HSE06 gives ordered Hf0.125Ti0.875O2 [P1, No. 1] (-2% [001] uniaxial strain) a theoretical smallest valence-to-conduction band gap at the same k-point of 3.901 eV. PET-OMAD-S+D3(BJ) (machine-learned potential) gives H3Te2 [P1, No. 1] a min. optical phonon freq. at Γ (imag. as negative) of 48.86 1/cm. MEAM (force field) predicts that Co3Ni [P-6m2, No. 187] (under 8 GPa pressure) has a volume per atom of 11 Å3/atom. PBEsol predicts that LaAs2 [Cmmm] has a volume per atom of 24 Å3/atom. In experiments on LaAs2 (Cc), the volume is 24.90 Å³/atom (295 K, diffraction). WC gives Ag3BiSe4 [I-42m] a DOS near E_F (about ±0.2 eV) of 0.587 states/eV per atom. r2SCAN predicts that FeTa7 [Im-3m, No. 229] has a crystallographic density D_x of 16.11 g/cc, a ⟨d_NN⟩ of 2.808 Å, an a-axis lattice constant of 6.484 Å and a ⟨d⟩ from the Fe site to its 8 NNs of 2.808 Å. r2SCAN+rVV10 gives Cl6CrNa3 [P-31c, No. 163] a magnetization M of 0.3 μB/atom. optPBE-vdW predicts that BiCHf2 [P63/mmc, No. 194] (remark: without LO-TO splitting) has a top zone-centre optical mode of 552 1/cm. r2SCAN predicts that CuMg5 [P4/mmm, No. 123] has a volume per atom of 20 Å3/atom. HSE06 predicts that Li2MoS4 [Fd-3m] has a ΔH_f of -0.8 eV/atom. PBEsol gives AgCsS3U [Cmcm, No. 63] a volume per atom of 26 Å3/atom. Experimentally, it has a volume of 27.21 Å³/atom (153 K, diffraction). SOGGA predicts that IrMo2Pt5 [Amm2, No. 38] (under biaxial strain of +1% in the (001) plane) has a volume per atom of 15 Å3/atom.